First-principles data

In the lab, ZnS (P63mc) shows a volume of 19.81 Å³/atom (4-layer polytype, diffraction). When 4H-zinc sulfide (P63mc (form 1) before relaxation) is calculated with PBE, the volume is 20.2 Å³/atom.

Measurements on MgF2 (P42/mnm) at ambient pressure find a volume of 10.88 Å³/atom (diffraction). We ran r²SCAN on magnesium fluoride [Pa-3] (P = 5 GPa) and found that its volume is 9.7 Å³/atom.

We ran LDA on TiMoTe4 [P-6m2] ((0001) in-plane biaxial strain of -3%) and found that its theoretical band gap is 0.00 eV.

We ran PBE on TiCoAl2 [Fm-3m] and found that its density of states within about 0.2 eV of the Fermi level is 0.953 states/eV per atom, its mean Fermi velocity is 1.993 10⁵ m/s, its spin polarisation near the Fermi level is 71.76 % and its largest spin moment on one atom is 0.671 μB.

When SnPbSTe [R3m] is calculated with HSE06@PBE, the theoretical smallest direct gap is 0.426 eV.

When Co (P63/mmc) is measured, the saturation moment per atom is 1.72 μB (from saturation magnetisation). When hcp Co [P63/mmc] is calculated with WC, the net magnetic moment is 1.58 μB/atom.

When MnFeCo3Ni3 [P-4m2] is calculated with WC (remark: doubtful: it includes the strain energy of another functional's geometry), the formation energy is -0.01 eV/atom.

We ran EAM (force field) on TaWCo6 [P-6m2] and found that its volume is 12.2 Å³/atom.

We ran PBE on MgZnO2 [P3m1] (-0.5% uniaxial strain along [1-100]) and found that its lowest optical phonon at the zone centre (negative if imaginary) is 129.3 cm⁻¹ and its mean electronic relative permittivity is 3.767.

When YSc2AlN4 [Cmme] is calculated with PET-OMAD-S (machine-learned potential), the volume is 11.4 Å³/atom.

When fluorite-type platinum dialuminide is calculated with r²SCAN (remark: without LO-TO splitting), the highest zone-center phonon frequency is 298 cm-1.

When Ge (Fd-3m) is measured, the volume is 22.63 Å³/atom (diffraction). When diamond-cubic Ge [Fd-3m] is calculated with LDA, the volume is 22.2 Å³/atom.

We ran r²SCAN on a 2D sheet of NbW3O8 and found that its work function is 7.20 eV.

We ran rev-vdW-DF2 on B2NAs [P-3m1] and found that its volume is 11.6 Å³/atom.

We ran EAM (force field) on L10 NiFe (uniaxial [001] strain of +1.5%) and found that its energy relative to the unstrained cell is 0.833 meV/atom and its uniaxial stress, positive in tension is 1.800 GPa.

We ran PBE on cubic cesium tin iodide [Pm-3m] and found that its theoretical smallest direct gap is 0.512 eV.